First-principles data

At the r2SCAN+rVV10 level, cubic Hf3N4 shows a V/N of 10.7 Å³/atom. In experiments on it, the volume is 10.75 Å³/atom (diffraction).
At the DFT (PBEsol) level, orthorhombic BaI2 (Pnma) shows a V/N of 40.3 Å³/atom. Measurements on it find a volume of 42.18 Å³/atom (diffraction).
According to rVV10, CsCl-type CsI (Pm-3m, no. 221) has a V/N of 46.9 Å³/atom. Experiment gives it a volume of 47.62 Å³/atom (diffraction).
According to revPBE+D3, Zn2CaP2 (P-3m1, no. 164) has a V/N of 18.1 Å³/atom. As measured, Zn2CaP2 (P-3m1) has a volume of 19.31 Å³/atom (diffraction).
At the DFT (r2SCAN) level, PbFCl-type SrClF shows a V/N of 19.8 Å³/atom. In experiments on it, the volume is 19.74 Å³/atom (diffraction).
According to DFT (r2SCAN), La5Si3 (I4/mcm, no. 140) has a V/N of 28.3 Å³/atom. Measurements on it find a volume of 28.05 Å³/atom (diffraction).
According to DFT (PBEsol), YbAl2 (Fd-3m) has a V/N of 19.7 Å³/atom.
At the DFT (r2SCAN) level, zinc-blende CdS (F-43m) shows a V/N of 25.3 Å³/atom. Measurements on it find a volume of 24.81 Å³/atom (diffraction).
At the DFT (PBEsol) level, ZnCr2Se4 (Fd-3m) shows a V/N of 20.1 Å³/atom.
According to PBE0, Laves phase Bi2Cs has a V/N of 38.8 Å³/atom.
According to revTPSS, rutile MnF2 (P42/mnm, no. 136) has a V/N of 13.2 Å³/atom. As measured, it has a volume of 13.10 Å³/atom (diffraction).
According to revTPSS, 1T-NiTe2 has a V/N of 22.2 Å³/atom. Measurements on it find a volume of 22.94 Å³/atom (diffraction).
According to revPBE+D3, 1T-TiS2 (P-3m1, no. 164) has a V/N of 17.2 Å³/atom. In the lab, TiS2 (P-3m1) shows a volume of 19.14 Å³/atom (diffraction).
According to revPBE, Fe2MgO4 (Imma, no. 74) has a V/N of 10.8 Å³/atom. Experimentally, Fe2MgO4 (P4122) has a volume of 9.98 Å³/atom (diffraction).
According to AM05, cementite (Fe3C) (Pnma, no. 62) has a V/N of 8.9 Å³/atom. As measured, it has a volume of 9.68 Å³/atom (160 K, diffraction).
According to B3LYP, V5Si3 (I4/mcm) has a V/N of 13.0 Å³/atom. Experimentally, it has a volume of 13.21 Å³/atom (diffraction).
At the r2SCAN+D4 level, corundum-type Nb2Mg4O9 shows a V/N of 10.7 Å³/atom. Experiment gives it a volume of 10.79 Å³/atom (diffraction).
According to DFT (LDA), Ba2EuSbO6 (Fm-3m) has a V/N of 14.8 Å³/atom. Experiment gives it a volume of 15.29 Å³/atom (diffraction).
According to revTPSS, Heusler MnFe2Si has a V/N of 10.6 Å³/atom. Experimentally, MnFe2Si (Fm-3m) has a volume of 10.92 Å³/atom (diffraction).
According to optB86b-vdW, hcp CrH has a V/N of 6.6 Å³/atom.
At the B3LYP level, MnBr2 (P-3m1, no. 164) (remark: it relaxed far from the starting structure) shows a V/N of 49.5 Å³/atom.
According to r2SCAN+D3, InSb2S4Cl (C2/m, no. 12) has a V/N of 24.3 Å³/atom. Measurements on it find a volume of 24.32 Å³/atom (293 K, diffraction).
At the AM05 level, C15 LaRh2 (Fd-3m) shows a V/N of 18.1 Å³/atom. When LaRh2 (Fd-3m) is measured, the volume is 18.63 Å³/atom (diffraction).
According to rVV10, Cd4As2Br3 (Pa-3, no. 205) has a V/N of 29.4 Å³/atom. As measured, it has a volume of 27.95 Å³/atom (150 K, diffraction).